Simulation summary

Task: estimate the r2SCAN result for rhombohedral MnNi₂SeO₆ (R3).
Answer: maximum local spin moment 4.490 μB

Task: estimate the PBE+U result for orthorhombic SrTi₂Cr₂O₉ (Pmmn).
Answer: maximum local spin moment 2.130 μB

Task: estimate the PBE result for orthorhombic Cs₂NiAs₂ (Cmcm).
Answer: maximum local spin moment 0.000 μB

Q: What does PBE give for orthorhombic ScFe₂Co₂Ge₂ (Pnnm)?
A: The maximum local spin moment is 2.190 μB.

Task: estimate the r2SCAN result for Rb3LiMnO4 (C2/c).
Answer: maximum local spin moment 3.360 μB

Task: estimate the r2SCAN result for layered Li₂MnO₃ (C2/m).
Answer: maximum local spin moment 2.880 μB
Experiment gives Li2MnO3 (C2/m) an ordered moment of 2.296 μB (single crystal, for Mn, 10 K, single-crystal neutron diffraction).

Task: estimate the PBE+U result for orthorhombic Ba₄TiCr₃O₁₂ (Cmmm).
Answer: maximum local spin moment 2.430 μB

Task: estimate the PBE+U result for K3V3C2O12 (P31m).
Answer: maximum local spin moment 0.820 μB

Task: estimate the PBE+U result for monoclinic Mn₆O₇F₅ (Cm).
Answer: maximum local spin moment 3.910 μB

Q: What does PBEsol give for Mn4Te3Se (R-3m) (+1.5% uniaxial strain along [0001])?
A: The maximum local spin moment is 3.944 μB, the E(ε) − E(0) is 0.819 meV per atom and the uniaxial stress (tension positive) is 0.962 GPa.

Q: What does LDA give for HfTi2VO8 (Cmmm) (+1.6% biaxial strain in the (010) plane, other dimensions held)?
A: The maximum local spin moment is 0.813 μB, the E(ε) − E(0) is 10.47 meV per atom and the mean in-plane normal stress in the tension-positive convention is 10.12 GPa.

Q: What does PBEsol give for hexagonal Fe₅Ni (P6̄m2) (fixed Ru₅Ni cell)?
A: The maximum local spin moment is 2.813 μB.

Q: What does PBE give for orthorhombic K₄NiBi₂ (C222₁)?
A: The maximum local spin moment is 0.810 μB.

Task: estimate the r2SCAN result for tetragonal Co₃ZnFe₈O₁₆ (P4̄m2).
Answer: maximum local spin moment 4.120 μB

Q: What does r2SCAN give for tetragonal KTl₂Mn₂F₇ (I4/mmm)?
A: The maximum local spin moment is 4.590 μB.

Task: estimate the PBE result for cubic Mn₂₁Al₂B₆ (Fm3̄m).
Answer: maximum local spin moment 2.270 μB

Task: estimate the PBE+U result for orthorhombic Rb₄Cu₃FeF₁₂ (Amm2).
Answer: maximum local spin moment 4.410 μB

Task: estimate the LDA+U result for a 2D form of NiClI (biaxial strain ε∥ = -1.2%) (remark: doubtful).
Answer: maximum local spin moment 1.518 μB

Task: estimate the r2SCAN result for monoclinic Ag₂NiV₃O₁₀ (Pm).
Answer: maximum local spin moment 1.670 μB

Q: What does PBEsol give for monoclinic KMnS₂ (C2/c) (under uniaxial strain of +0.8% in the [100] direction)?
A: The maximum local spin moment is 1.683 μB.

Q: What does HSE06 give for trigonal InVNAs (P3m1)?
A: The maximum local spin moment is 1.538 μB.

Q: What does PBEsol give for monoclinic Mn₂OS (P2₁/m) (-2.4% biaxial (100) strain at constant perpendicular cell length)?
A: The maximum local spin moment is 3.841 μB and the mean in-plane normal stress in the tension-positive convention is -5.973 GPa.

Q: What does r2SCAN give for triclinic H₁₂CuGeN₂O₆ (P1̄) (fixed H₁₂CuSnN₂O₆ cell)?
A: The maximum local spin moment is 0.657 μB.

Q: What does RPBE give for spinel GeNi₂O₄?
A: The maximum local spin moment is 1.527 μB.
As measured, it has an ordered moment of 2.2 μB (spinel, for Ni, neutron diffraction).